[r2SCAN] AgAu5Si [P4/mmm]: G = 27 GPa, E-modulus = 76 GPa
[an optimally tuned hybrid with spin-orbit coupling] zinc-blende gallium(III) arsenide [F-43m]: theoretical VBM–CBM gap = 1.35 eV; vs experiment: band gap = 1.42 eV (zincblende, 300 K, spectroscopic ellipsometry)
[r2SCAN] AgIr2S4 [Fd-3m], neutral vacant S site: vacancy-induced Δμ_tot = 0.00 μB
[r²SCAN+rVV10] LaMg5Ga2 [Amm2], (100) face: E_surf = 0.90 J/m2
[r²SCAN+U] Ni2CrO2(BO3) [Pbam], neutral O vacancy: vacancy-induced Δμ_tot = 0.00 μB
[r2SCAN] NbMo5 [Cmmm]: enthalpy of formation = -0.07 eV atom⁻¹
[r2SCAN] AgZn2InS4 [I-42m], neutral vacant Zn site: vacancy-induced Δμ_tot = 0.00 μB
[r2SCAN] TbNb2N4 [Cmcm], neutral N vacancy (remark: 4f moments left out): vacancy-induced Δμ_tot = 0.00 μB